Within DFT (PBEsol), tetragonal barium tungsten oxide is found to have a calculated band gap of 4.63 eV.
Within DFT (PBE), the (110) NiRu surface in P4/mmm, No. 123 (10.9 Å film) is found to have a calculated band gap of 0.00 eV.
Experiment gives WSSe (P3m1) an optical gap of 1.89 eV (film, 1 layer, 4 K, reflectance contrast and photoluminescence). Within DFT (PBEsol), a free-standing 2D crystal of WSSe in P3m1, No. 156 (2 layers) is found to have a calculated band gap of 1.00 eV.
The (010) surface of GeSi2N4 in P21/m (4.5 Å film) was studied in DFT (PBE), where its calculated band gap equals 0.62 eV.
A free-standing 2D crystal of BiSbSeTe2 in C2/m, No. 12 (2 layers) was studied in HSE06@PBE, where its calculated band gap equals 0.66 eV.
TiNb in I41/amd, No. 141 was studied in DFT (PBEsol), where its calculated band gap equals 0.00 eV.
the (100) Cd2SSe surface in P4/nmm, No. 129 (8.0 Å film) was studied in DFT (PBEsol), where its calculated band gap equals 0.69 eV.
A sheet of MoSTe in P-3m1 (1 layer) was studied in HSE06@PBE, where its calculated band gap equals 1.68 eV.
As measured, bulk Ni3S2 (R32) has a band gap of 0 eV (a metal, no gap). Within DFT (r2SCAN), a (0001) slab of heazlewoodite (nickel subsulphide) (7.1 Å film) is found to have a calculated band gap of 0.00 eV.
In the lab, RuSbTe (P21/c) shows a band gap of 0.5 eV. Within DFT (PBEsol), arsenopyrite-type RuSbTe in P21/c is found to have a calculated band gap of 0.68 eV.
Within GW (G0W0@PBE), CsGaS2-mC16 in C2/c is found to have a calculated band gap of 4.85 eV.
Within GLLB-SC, BaSrNF in R3m, No. 160 is found to have a calculated band gap of 3.72 eV.
the (100) Mg3SSe2 surface in I-4m2, No. 119 (4.1 Å film) was studied in PBE+D3(BJ), where its calculated band gap equals 3.28 eV.
In experiments on CaRbF3 (Pm-3m), the band gap is 10.9 eV. CaRbF3 in Pm-3m was studied in HSE06@PBE, where its calculated band gap equals 8.53 eV.
Within DFT-LDA, Y2AsPO8 in I-4m2 is found to have a calculated band gap of 4.44 eV.
When bulk BAs (cubic, F-43m) is measured, the band gap is 1.81 eV. Within vdW-DF-cx, a free-standing 2D crystal of BAs (boron monoarsenide) in P63/mmc, No. 194 (3 layers) (remark: doubtful: the gap is so narrow that the bands may be crossed or inverted) is found to have a calculated band gap of 0.03 eV.
When bulk SiO2 (quartz, P3121) is measured, the band gap is 9.0 eV (approximate). The (110) surface of orthorhombic tridymite (SiO2) in C2221 (8.7 Å film) was studied in HSE06@PBE, where its calculated band gap equals 7.04 eV.
Within DFT (PBE), W2MoS8O in Cmmm, No. 65 is found to have a calculated band gap of 0.00 eV.
Within DFT (PBE), NaCrSe2 in R-3m, No. 166 is found to have a calculated band gap of 0.77 eV.
A free-standing 2D crystal of ZrPI in P3m1, No. 156 (4 layers) was studied in DFT-LDA, where its calculated band gap equals 0.00 eV.
Measurements on Mg0.25Zn0.75O (alloy, wurtzite, P63mc) find a band gap of 3.8 eV (film, 300 K, optical absorption). the (11-20) MgZn3O4 surface in P3m1, No. 156 (4.9 Å film) was studied in HSE06@PBE, where its calculated band gap equals 3.58 eV.
Within HSE03, the (11-20) GaAlNP surface in P3m1, No. 156 (7.0 Å film) is found to have a calculated band gap of 1.88 eV.
Measurements on bulk Fe (Im-3m) find a band gap of 0 eV (a metal, no gap). Within DFT (PBEsol), a (001) slab of ferrite (elemental iron) (4.3 Å film) is found to have a calculated band gap of 0.00 eV.
Measurements on SrBi2O6 (P-31m) find a band gap of 1.93 eV (PbSb2O6 type). SrBi2O6 in P-31m was studied in hybrid DFT (HSE06), where its calculated band gap equals 2.76 eV.
the (010) GaAlSb2 surface in Pmc21, No. 26 (22.7 Å film) was studied in DFT (PBE), where its calculated band gap equals 0.55 eV.
Within DFT (PBEsol), InAl2GaAsPSb2 in Cm, No. 8 is found to have a calculated band gap of 0.57 eV.
As measured, bulk GaN (zincblende, F-43m) has a band gap of 3.28 eV (0 K). the (110) zinc-blende gallium mononitride surface (8.0 Å film) was studied in DFT (r2SCAN), where its calculated band gap equals 1.74 eV.
A free-standing 2D crystal of HfSSe was studied in DFT (PBEsol), where its calculated band gap equals 0.64 eV.
the (100) HfZr2N3 surface in C2/m, No. 12 (20.6 Å film) was studied in DFT (PBEsol), where its calculated band gap equals 0.00 eV.
Al2PAs in R3m, No. 160 was studied in hybrid DFT (HSE06), where its calculated band gap equals 2.07 eV.
Within HSE06@PBE, SbAsO5 in C2/c, No. 15 is found to have a calculated band gap of 3.50 eV.
Within DFT (r2SCAN), a free-standing 2D crystal of TlIn2I3 is found to have a calculated band gap of 2.60 eV.